Computed values

SnGe in F-43m by AM05 -> mean atomic volume 28.9 A^3/atom
ordered Ti0.5Zr0.5 (100) in Pmmn, 9.2 Å thick layer by EAM (force field) -> specific surface energy 1.56 J/m^2
Sc2InN3 in Immm, Ti_Sc, sublattice concentration 1/10 by PBE -> calculated largest energy gap near the Fermi level 1.023 eV, calculated electronic gap between occupied and empty levels 0.000 eV
ordered WS1.25Se0.75 in Cm, neutral V_W (site 1 of 4), periodic cell with 24 atoms by PBE+D3(BJ) -> calculated electronic gap between occupied and empty levels 0.036 eV
B2 MgTl, Sn_Tl, 25% Sn substitution by PBE -> DOS near EF (about ±0.4 eV) 0.435 states/eV per atom
Sc2AlN3 in C2/m, neutral V_N (next to 6 Sc), periodic cell with 36 atoms by LDA -> average outward displacement of the defect's nearest neighbors 0.059 Å, maximum host-atom displacement 0.065 Å
LaY (11-20) in P3m1, 3.7 Å thick layer by PBE -> DOS near EF (about ±0.2 eV) 2.635 states/eV per atom
ThCu2Ge2, thin (100)-oriented layer, around 8 Å in thickness, indices relative to the ordered structure's axes, outermost Cu exchanged for Ni by PBEsol (remark: doubtful) -> DOS near EF (about ±0.2 eV) 0.669 states/eV per atom
Al4N3P in P3m1 by PBE+D3(BJ) -> DOS near EF (about ±0.4 eV) 0.069 states/eV per atom
CuPt-type In0.5Ga0.5P (11-20), 8.0 Å thick layer by LDA -> electron affinity (EA) 4.23 eV
LaIrSi3 in I4mm, neutral V_Si (4-fold site), periodic cell with 25 atoms by PBE -> DOS near EF (about ±0.4 eV) 0.357 states/eV per atom
ScGe2SbSe5 in P3m1, sheet, 1 layer by vdW-DF-C09 -> calculated smallest direct gap 0.845 eV
TiNbSi4 in Amm2 by PBEsol -> mean atomic volume 14.3 A^3/atom
CdMn3Te4 (10-10) in P-3m1, 3.7 Å thick layer by RPBE (remark: not the ground state) -> DOS near EF (about ±0.2 eV) 0.471 states/eV per atom, spin polarization near EF 55.41 %, largest single-site spin moment (m_max) 4.213 Bohr magnetons
MgCd2ZnS4 (11-20) in P3m1, 6.0 Å thick layer by PBEsol -> calculated band gap Eg 2.36 eV
ordered InAs0.6Sb0.4 in Cm by revTPSS (remark: doubtful: it includes the strain energy of another functional's geometry) -> E_form -0.10 eV per atom
C15 ZrW2, neutral V_Zr, W-rich case, periodic cell with 24 atoms by PBEsol -> formation energy E_f 6.10 eV
ZrCoH3 (100) in Cmcm, 5.3 Å thick layer by r2SCAN+rVV10 -> magnetization M 0.25 μ_B/atom
Ge2Sb2Te5 (010) in Cm, 9.2 Å thick layer by PBEsol -> electron work function 4.64 eV; vs expt.: Ge2Sb2Te5 (metastable rock salt, Fm-3m): work function = 5.1 eV (film, (111) face, laser photoemission)
Zn4S3Te in P3m1, (11-20) surface, 9.8 Å film by RPBE -> electron affinity (EA) 3.32 eV
ordered Sn0.5Si0.5O2 in C2 by PBE -> ρ 3.166 g/cm^3, mean nearest-neighbour distance 1.771 Å, unit-cell edge length a 9.166 Å, unit-cell parameter b 5.265 Å, c-axis length 9.167 Å, β (conventional cell) 91.72 degrees
Pb2HfTiO6 in Pmm2 by HSE06 -> calculated largest energy gap near the Fermi level 3.641 eV, calculated electronic gap between occupied and empty levels 3.641 eV
ordered Hf0.5Zr0.5Se2 in C2/m by PBE+D3(BJ) -> mean atomic volume 24.2 A^3/atom
ordered Sc0.8Al0.2N in Immm by r2SCAN -> unit-cell edge length a 3.114 Å, unit-cell parameter b 4.459 Å, c-axis length 15.57 Å
HfNbC2 in P4/mmm by PBEsol -> calculated band gap Eg 0.00 eV
ordered InSe0.75S0.25 in P3m1, Pb_In (site 4 of 4), 25% Pb-doped, under +1% (0001) epitaxial strain by LDA -> calculated largest energy gap near the Fermi level 0.427 eV, calculated electronic gap between occupied and empty levels 0.000 eV
GaAl2Sb3 in Imm2, (010) surface, 6.6 Å film by HSE06@PBE -> calculated smallest direct gap 0.955 eV
In2GaAs3, thin (11-20)-oriented layer, ≈11-Å-thick layer, film plane {110} in the underlying cubic frame, outermost As exchanged for Sb by r2SCAN+D4 -> E_vac − E_VBM 5.03 eV
TiAl4 (11-20) in R-3m, 4.4 Å thick layer by EAM (force field) -> specific surface energy 1.16 J/m^2
SnS (010) in Pnma, 8.0 Å thick layer by MS2 -> electron affinity (EA) 4.02 eV; vs expt.: SnS (Pnma): electron affinity = 3.65 eV (single crystal, 300 K, XPS and IPES)
4H-Au in P63/mmc, (0001) surface, 7.2 Å film by PBEsol -> DOS near EF (about ±0.2 eV) 0.322 states/eV per atom
YSc2AlN4 in R3m by PBE -> calculated electronic gap between occupied and empty levels 0.162 eV